Simulation summary

* Rb2Ag3CrO4 (space group Ibam): PBE+U theoretical E$_g$ sampled on the k-grid (possibly larger than the full-zone gap, set to 0 when less than 0.1 eV) 0.00 eV
* CuAgAl2Te4 (space group P1), +3% biaxial strain in the (001) plane: DFT-PBEsol strain energy 13.11 meV per atom, direction-averaged in-plane stress σ$_{ip}$ (positive for tension) 2.430 GPa
* antifluorite K$_2$ReCl$_6$, -1.5% uniaxial strain along [001]: hybrid DFT (HSE06) (remark: not the ground state) atomic volume 27.6 Å³/atom; vs expt.: unstrained K2ReCl6 (Fm-3m): volume 26.64 Å³/atom (diffraction)
* Cs$_2$KSbF$_6$ (space group Fm$\bar{3}$m): DFT (r2SCAN) strong-absorption onset (α = 10 μm⁻¹) 4.624 eV, 589 nm reflectivity 5.872 %, refractive index at a wavelength of 589 nm 1.640, extinction coefficient at 589 nm 0.000, refractive index at a wavelength of 193 nm 1.485, extinction coefficient at 193 nm 0.004
* BaRu2Ge2 (space group Fddd), +3% biaxial strain in the (010) plane: DFT (r2SCAN) lattice parameter a 6.672 Å, b 10.33 Å, lattice parameter c 13.00 Å, crystal density 7.188 g/cm³, mean nearest-neighbor separation 2.625 Å, shortest bond length from Ba to its first coordination sphere 3.360 Å
* RbCrS2O8 (space group P-3): MACE-MPA-0 (machine-learned potential) atomic volume 14.8 Å³/atom
* In$_5$P$_2$Bi$_2$Sb (space group C2): MACE-MPA-0 (machine-learned potential) minimum optical phonon frequency ω$_{min}$ at the Γ point (imaginary modes negative) 40.90 cm^-1
* PtSi (platinum silicide) (space group Pmmn): DFT (r2SCAN) theoretical band-gap energy 0.00 eV; vs expt.: PtSi (phase not stated): band gap 0 eV (metallic, no gap)
* ordered MoS$_{0.5}$SeTe$_{0.5}$ (space group P3m1), +3% biaxial strain in the (0001) plane: hybrid DFT (HSE06) theoretical E$_g$^dir 0.705 eV
* FeCl$_2$F$_6$ (space group R$\bar{3}$): SCAN+rVV10 theoretical band-gap energy 0.00 eV
* Co$_3$Ag$_3$Cu intermetallic (space group Cm): DFT (r2SCAN) atomic volume 14.0 Å³/atom
* Cu$_2$PbTe$_3$ (copper lead telluride) (space group Imm2): MS-PBEl (remark: doubtful: it includes the strain energy of another functional's geometry) ΔE$_f$ -0.09 eV atom⁻¹
* ScHfPd$_4$Si$_2$ (scandium hafnium palladium silicide) (space group Amm2): hybrid DFT (HSE06) theoretical band-gap energy 0.00 eV
* Cs$_2$K$_2$HfS$_4$ (cesium potassium hafnium sulfide) (space group C222): DFT-PBEsol (remark: doubtful) hole conductivity effective mass (directional harmonic mean) 5.863 mₑ
* Zn$_3$N$_2$ (zinc nitride) (space group Fmmm): DFT-PBEsol (remark: doubtful: it relaxed to a cell whose proportions differ from the given one's by over 8%; without LO-TO splitting) highest Γ-point phonon frequency 668 cm^-1
* ZrPt2Se6 (space group C2/m), -1.2% biaxial strain in the (001) plane: HSE06+D3 lattice parameter a 13.88 Å, b 3.676 Å, lattice parameter c 8.335 Å, crystal density 7.760 g/cm³, mean nearest-neighbor separation 2.522 Å, shortest bond length from Pt to its first coordination sphere 2.467 Å
* AgMnTiS$_4$ (silver manganese titanium sulfide) (space group Imma), +3% biaxial strain in the (001) plane: DFT-PBEsol magnetization M 0.00 Bohr magnetons per atom
* LuHI2 (space group P63/mmc), +1.6% uniaxial strain along [11-20]: WC theoretical band-gap energy 2.76 eV
* Fe$_4$CoNi$_3$ intermetallic (space group P4/mmm): DFT (r2SCAN) magnetization M 1.89 Bohr magnetons per atom
* Cr$_2$AuSe$_4$ (chromium gold selenide) (space group Fd$\bar{3}$m), spins parallel: MVS magnetization M 0.76 Bohr magnetons per atom
* ZrTi2VC4 (space group C2/m), -2.4% biaxial strain in the (001) plane: PET-MAD-S 1.6 (machine-learned potential) atomic volume 10.3 Å³/atom
* LuIn$_2$ intermetallic (space group P6/mmm): PET-MAD-S 1.6 (machine-learned potential) atomic volume 24.0 Å³/atom
* C$_2$Cl$_4$N$_3$P (space group Cmcm), at 8 GPa: DD-PBE0 theoretical band-gap energy 5.29 eV
* PtCo$_2$PdNi$_4$ intermetallic (space group Pmmm), +1% uniaxial strain along [100], other dimensions held: DFT-PBEsol density of states within about 0.2 eV of the Fermi energy 1.463 states/eV per atom, spin polarization around the Fermi energy -76.81 %, largest single-site spin moment (m$_{max}$) 1.796 Bohr magnetons, strain energy 1.059 meV per atom, stress along the uniaxial loading direction (positive for tension) 3.054 GPa
* BaGa2B2O7 (space group Cmcm), -4.5% biaxial strain in the (001) plane: DFT (r2SCAN) atomic volume 11.8 Å³/atom; vs expt.: unstrained BaGa2B2O7 (Cmcm): volume 12.36 Å³/atom (diffraction)
* CoGe$_2$ (cobalt germanide) (space group Cmce), +4.5% biaxial strain in the (100) plane, other dimensions held: MACE-MPA-0 (machine-learned potential) strain energy 47.77 meV per atom, direction-averaged in-plane stress σ$_{ip}$ (positive for tension) 10.13 GPa
* AlB4NSb4 (space group R3m), at 5 GPa: DFT (r2SCAN) atomic volume 17.0 Å³/atom
* KReBr$_6$ (potassium rhenium bromide) (space group R$\bar{3}$), -3% biaxial strain in the (0001) plane: PET-OMat-S (machine-learned potential) strain energy 3.008 meV per atom, direction-averaged in-plane stress σ$_{ip}$ (positive for tension) -0.454 GPa
* Pu$_2$SOF$_2$ (space group P$\bar{4}$m2): HSE12s largest single-site spin moment (m$_{max}$) 4.541 Bohr magnetons
* WAs$_2$ (tungsten arsenide) (space group C2/m), +1.6% biaxial strain in the (001) plane: DFT (LDA) density of states within about 0.2 eV of the Fermi energy 0.442 states/eV per atom
* C$_{18}$H$_{16}$Cl$_2$N$_4$Pd (space group P$\bar{1}$): HSE06+D3 atomic volume 10.6 Å³/atom; vs expt.: volume 10.46 Å³/atom (100 K, diffraction)
* NaBa$_3$Ta$_2$O$_9$ (sodium barium tantalum oxide) (space group P$\bar{3}$m1): MACE-MPA-0 (machine-learned potential) Voigt–Reuss–Hill shear modulus 43.36 GPa, E$_{VRH}$ 113.5 GPa, c$_{11}$ 171.1 GPa, c$_{12}$ 67.08 GPa, c$_{13}$ 61.82 GPa, c$_{33}$ 165.5 GPa